DFT results

We ran r²SCAN on a free-standing 2D crystal of ZrSe$_3$ (zirconium triselenide) and found that its E$_{vac}$ − E$_{CBM}$ is 4.99 eV.

We ran PBEsol on Nb$_2$ZrHfO$_8$ (Pmm2, #25) and found that its cell parameter a is 3.552 Å, its unit-cell edge length b is 7.082 Å, its lattice constant c is 5.062 Å, its mass per unit volume is 7.609 g cm⁻³, its mean NN distance is 2.047 Å and its minimum first-shell coordination distance d$_{min}$ of Nb is 2.017 Å.

We ran RPBE on HfNbTi2O8 (Pm) (+3.6% shear strain between [100] and [010]) (remark: doubtful) and found that its DOS within ~0.4 eV of E$_F$ is 0.325 states/eV per atom and its spin polarisation near the Fermi level is 43.19 %.

When Mo$_3$Ti$_2$HfN$_6$ (P3m1, #156) (+1.6% (0001) biaxial strain) is calculated with PBEsol, the volume is 10.2 Å³/atom.

We ran PBEsol on orthorhombic iron diselenide and found that its bulk modulus B is 139 GPa. As measured, it has a bulk modulus of 121.6 GPa (marcasite type (ferroselite), single crystal, 298 K, second-order Birch-Murnaghan fit to 46 GPa, X-ray diffraction under pressure).

We ran PBE+D3(BJ) on SnSSe (P3m1, #156) and found that its elastic tensor component C$_{33}$ is 30.65 GPa and its elastic tensor component C$_{44}$ is 11.18 GPa.

We ran MACE-MPA-0 (machine-learned potential) on W2MoO9 (Cmmm) (-1.5% biaxial strain in the (100) plane) and found that its volume is 15.3 Å³/atom.

When NbLi$_3$S$_4$ (P$\bar{4}$3m, #215) (+1.5% (001) biaxial strain) is calculated with PBEsol, the wavenumber of the lowest-lying optical phonon at the Brillouin zone centre (negative if imaginary) is 87.40 cm^-1.

When MoWTaP$_3$ (P3m1, #156) is calculated with PBE, the DOS within ~0.2 eV of E$_F$ is 0.456 states/eV per atom.

We ran r²SCAN on Zn$_5$Mg$_2$O$_7$ (R3m, #160) and found that its volume is 11.9 Å³/atom.

We ran r²SCAN on a sheet of TiZr2S6 (+2.4% uniaxial strain in its plane, at right angles to a shortest lattice vector, other dimensions held) and found that its IP is 6.52 eV.

When Nb$_3$Ta$_3$C$_2$B$_4$ (P$\bar{3}$m1, #164) is calculated with r²SCAN, the DOS within ~0.4 eV of E$_F$ is 0.312 states/eV per atom.

We ran BLYP on ordered W$_{0.25}$Mo$_{0.75}$ (P2/m, #10) (-1.5% (001) biaxial strain) and found that its DOS within ~0.2 eV of E$_F$ is 0.629 states/eV per atom.

We ran PBE on InAl3N4 (Pm) (on the lattice of InGa3N4) and found that its computed direct band gap is 1.669 eV.

We ran PBE on BC8 silicon (+1% (001) biaxial strain) and found that its volume is 18.7 Å³/atom. As measured, unstrained Si (Ia-3) has a volume of 18.26 Å³/atom (diffraction).

When AgMn2InTe4 (I-42m) is calculated with PBE, the mass per unit volume is 5.394 g cm⁻³, the mean NN distance is 2.735 Å, the cell parameter a is 6.403 Å, the lattice constant c is 12.66 Å and the average distance from the Ag site to its 4 nearest neighbors is 2.801 Å.